DFT results

Formula	Symmetry	System	Method	Remark	Result	experiment
CoO₂Zn	No. 156	P3m1 chemical order, 33% hetero-pairs	GGA-PBE	-	largest atomic spin magnetic moment 2.451 μ_B	-
O₈Ti₃W	No. 65	-	GGA-PBE	-	largest atomic spin magnetic moment 0.164 μ_B	-
C₆Cr₁₂Fe₁₁	No. 225	-	GGA-PBE	-	largest atomic spin magnetic moment 2.330 μ_B	-
SbFeO3	R3c	-	revTPSS	-	largest atomic spin magnetic moment 3.757 μ_B	-
Ca₂O₁₃Ti₄V₂	No. 12	-	r²SCAN	-	largest atomic spin magnetic moment 1.810 μ_B	-
MnO₈Sr₃V	No. 160	-	LDA+U	-	largest atomic spin magnetic moment 1.823 μ_B	-
AgCoF₆V	No. 35	-	PBE+U	-	largest atomic spin magnetic moment 2.810 μ_B	-
HfO₈Ti₂V	No. 3	-	WC	-	largest atomic spin magnetic moment 0.909 μ_B	-
Cr₂LaO₆Y	No. 146	uniaxial strain ε = -1% along [0001]	GGA-PBE	-	largest atomic spin magnetic moment 2.615 μ_B; elastic strain energy 4.124 meV per atom; stress along the uniaxial loading direction (positive for tension) -2.077 GPa	-
Ba₂O₆RuTa	No. 123	under biaxial strain of +3% in the (001) plane	HSE	-	largest atomic spin magnetic moment 0.788 μ_B	-
CrO₆RuSr₂	No. 87	-	PBE+U	-	largest atomic spin magnetic moment 2.850 μ_B	-
Nb2CrCo9	P63mc	-	GGA-PBE	-	largest atomic spin magnetic moment 2.610 μ_B	-
Cr₄Ge₆Ir₇	No. 229	-	GGA-PBE	-	largest atomic spin magnetic moment 3.180 μ_B	-
BCCrSc	No. 59	-	GGA-PBE	-	largest atomic spin magnetic moment 0.000 μ_B	-
MnFe2Al	I4/mmm	at 12 GPa	DFT-LDA	-	largest atomic spin magnetic moment 1.935 μ_B	-
Fe₂IrPd	No. 123	under biaxial strain of +1.6% in the (001) plane	GGA-PBE	-	largest atomic spin magnetic moment 2.923 μ_B; elastic strain energy 5.049 meV per atom; average in-plane stress (tensile positive) 3.358 GPa	-
Ni₃O₈PbTe	No. 43	-	PBE+U	-	largest atomic spin magnetic moment 1.760 μ_B	-
lithium hexafluoromanganate(IV) (Li₂MnF₆)	No. 164	-	r²SCAN	-	largest atomic spin magnetic moment 2.801 μ_B	-
sodium chromite (NaCrO₂)	No. 12	-	DFT-LDA	-	largest atomic spin magnetic moment 2.445 μ_B	-
Co₃Cr₈MgO₁₆	No. 115	-	r²SCAN	-	largest atomic spin magnetic moment 2.890 μ_B	-
Mn2AsPO8	Pc	-	PBE+U	-	largest atomic spin magnetic moment 3.940 μ_B	-
HoPtBi	F-43m	-	r²SCAN	-	largest atomic spin magnetic moment 3.623 μ_B	-
Cs2OsBr6	Fm-3m	-	DFT-LDA	-	largest atomic spin magnetic moment 1.353 μ_B	-
CuEuP₂	No. 62	-	PBE+U	-	largest atomic spin magnetic moment 6.680 μ_B	-
Ba₂CuNi₂O₅	No. 65	-	r²SCAN	-	largest atomic spin magnetic moment 1.500 μ_B	-
Ti3VO8	C2/m	+1.5% biaxial strain in the (100) plane	LAK	-	largest atomic spin magnetic moment 0.967 μ_B	-
BaMnO₆SnW	No. 216	-	GGA-PBEsol	-	largest atomic spin magnetic moment 4.144 μ_B	-
NiWO4	P2/c	+1% uniaxial strain along [100]	r2SCAN+rVV10	not the ground state	largest atomic spin magnetic moment 1.648 μ_B	NiWO4 (P2/c): ordered moment 2.25 μB (for Ni, by neutron diffraction, on a single crystal)
AuCrO₂	No. 12	-	GGA-PBEsol	-	largest atomic spin magnetic moment 2.261 μ_B	-
Cr2I2ClBr3	-	sheet, +0.5% biaxial strain in its plane	GGA-PBE	-	largest atomic spin magnetic moment 2.797 μ_B; elastic strain energy 0.105 meV per atom; avg. in-plane σ_2D (tension > 0) 0.191 N/m	-
Br₄CdCo	-	sheet, biaxial strain ε_∥ = +2%	GGA-PBE	-	largest atomic spin magnetic moment 2.494 μ_B; elastic strain energy 4.521 meV per atom; avg. in-plane σ_2D (tension > 0) 0.781 N/m	-
cubic lanthanum cobaltite	-	5 GPa	HSEsol	doubtful	largest atomic spin magnetic moment 0.007 μ_B	-